Computed values

crystal & space group & system & functional & remark & result & measured \\
\hline
InGaSe$_{2}$ & C2/c & - & DFT-r2SCAN & - & effective mass of electrons 0.36 m₀ & - \\
Ba4Tl3InBi4 & Cm & - & PET-OMat-S (machine-learned potential) & - & G$_{VRH}$ 12.21 GPa; modulus of elasticity (Hill average) 31.24 GPa; Poisson's ratio (Hill) 0.279; polycrystalline longitudinal elastic wave velocity v$_{l}$ 2.385 km/s; transverse wave speed c$_{T}$ in a polycrystalline solid 1.320 km/s; Debye temperature (elastic) 126.2 K & - \\
SrTi$_{2}$Ir$_{3}$ & P4/mmm & - & HISS & without LO-TO splitting & top zone-centre optical mode 373 cm⁻¹ & - \\
Sn2Ge2S3Se & Cm & +2% biaxial strain in the (001) plane & DFT-PBEsol & - & mean atomic volume 23 A^3/atom & - \\
Li$_{2}$BaMg$_{2}$Si$_{2}$ & R$\bar{3}$m & - & DFT-PBEsol & - & mean atomic volume 22 A^3/atom & volume 22.52 Å³/atom (293 K, diffraction) \\
LaPtAlSi2 & I4mm & - & DFT-PBEsol & without LO-TO splitting & top zone-centre optical mode 377 cm⁻¹ & - \\
Y$_{6}$InBiO$_{2}$ & Fm$\bar{3}$m & uniaxial [110] strain of +1%, laterally clamped & SCAN & - & calculated energy gap 0.0 eV & - \\
InAl$_{4}$SbAs$_{4}$ & Imm2 & - & optB88-vdW & - & mean atomic volume 26 A^3/atom & - \\
CsCu$_{2}$Cl$_{2}$I & P2$_{1}$/m & - & evGW@r2SCAN & - & calculated energy gap 4.2 eV & - \\
YTl$_{2}$BiSeS$_{3}$ & Pm & - & DFT-PBEsol & doubtful & one-third of the trace of the high-frequency dielectric tensor 11.13; isotropically averaged refractive index n(λ → ∞) 3.337 & - \\
SrCaMgTe$_{3}$ & C2/c & - & CAM-B3LYP & - & mean atomic volume 33 A^3/atom & - \\
Y$_{2}$ScAg & P4mm & - & DFT-PBEsol & - & (ρλ)_avg over directions 13.58 10⁻¹⁶ Ω m²; resistivity–mean free path product in the basal plane 11.07 10⁻¹⁶ Ω m²; ρλ product along [001] 24.81 10⁻¹⁶ Ω m²; Poisson's ratio (Hill) 0.315; polycrystalline longitudinal elastic wave velocity v$_{l}$ 3.970 km/s; transverse wave speed c$_{T}$ in a polycrystalline solid 2.062 km/s & - \\
Al$_{2}$InGa$_{2}$As$_{5}$ & Cm & -2.4% (010) biaxial strain & PET-OMAD-S+D3(BJ) (machine-learned potential) & - & mean atomic volume 22 A^3/atom & - \\
GeSi$_{5}$C$_{2}$ & Pmm2 & - & LAK & - & E$_{form}$ 0.3 eV atom⁻¹ & - \\
CaAl$_{2}$ZrO$_{6}$ & R3 & - & SG4 & - & one-third of the trace of the high-frequency dielectric tensor 4.181; isotropically averaged refractive index n(λ → ∞) 2.045; birefringence (n$_{e}$ − n$_{o}$) -0.068 & - \\
Y4Te3S4 & C2/m & - & DFT (LDA) & - & mean atomic volume 26 A^3/atom & - \\